Computed values

[r²SCAN] SrPbCo4C4 (space group I422): average volume per atom = 15.7 Å³/atom
[PBEsol] Pd2ZrBaSb2 (space group P-3m1), -1.5% biaxial strain in the (0001) plane: average volume per atom = 23.7 Å³/atom
[PBEsol] Pd2PtCoSi5 (space group P3m1), +3% uniaxial strain along [0001]: average volume per atom = 15.2 Å³/atom
[PBEsol] Zn4Cd2S5Te (space group P3): average volume per atom = 22.2 Å³/atom
[PET-OMat-S (machine-learned potential)] WTaSiGe3 (space group C2): average volume per atom = 15.5 Å³/atom
[r²SCAN] ZrTi5Fe4Cu2 (space group I4/mmm): average volume per atom = 13.8 Å³/atom
[PET-OMAD-S (machine-learned potential)] Rh2Ir2ZrSc3 (space group P4mm): average volume per atom = 16.5 Å³/atom
[PET-OMAD-S (machine-learned potential)] Ge5Si10C (space group P3m1), -1% biaxial strain in the (0001) plane: average volume per atom = 19.3 Å³/atom
[r²SCAN] CoAlGe (space group P42/mmc): average volume per atom = 14.4 Å³/atom
[PBEsol] ScBiCl6 (space group R-3): average volume per atom = 25.9 Å³/atom
[PBEsol] ZnSm2Si (space group P4/mmm): average volume per atom = 22.8 Å³/atom
[PBEsol] ZnFe2RuC (space group P4/mmm): average volume per atom = 11.2 Å³/atom
[PBEsol] Zr2ZnAl (space group Pmmm): average volume per atom = 18.3 Å³/atom
[PBEsol+D3(BJ)] BiBaPO6 (space group P312): average volume per atom = 14.5 Å³/atom
[r²SCAN] Heusler AlCo2Ti (space group Fm-3m), +1% uniaxial strain along [001]: average volume per atom = 12.2 Å³/atom
[LDA] RbBr (space group R3m): average volume per atom = 36.9 Å³/atom; vs experimental value: RbBr (Fm-3m): volume 40.65 Å³/atom (diffraction)